| Formula | Space group | Method | Result | measured |
|---|---|---|---|---|
| Ti₃CN₂ | P-3m1 | GGA-PBE | a 3.024 angstrom; unit cell dimension c 7.405 angstrom; ρ 5.199 g/cm³; average nearest-neighbor distance 2.127 angstrom; shortest N–X distance (X in the first shell) 2.122 angstrom; d_max from N to its first coordination shell 2.161 angstrom | - |
| ordered In₀.₅Al₀.₅O | P4/mmm | PBE+D3(BJ) | formation energy per atom -1.53 eV per atom | - |
| BST 50/50 (BaSrTi₂O₆) | P4mm | r²SCAN | calculated smallest valence-to-conduction band gap at the same k-point 2.651 eV | BaSrTi2O6 (alloy, Pm-3m): smallest direct gap = 3.96 eV (film, optical transmittance) |
| potassium metatantalate (KTaO₃) | Pm-3m | PET-OMAD-S+D3(BJ) (machine-learned potential) | mean atomic volume 12.5 Å³ per atom | volume = 12.69 Å³/atom (298 K, diffraction) |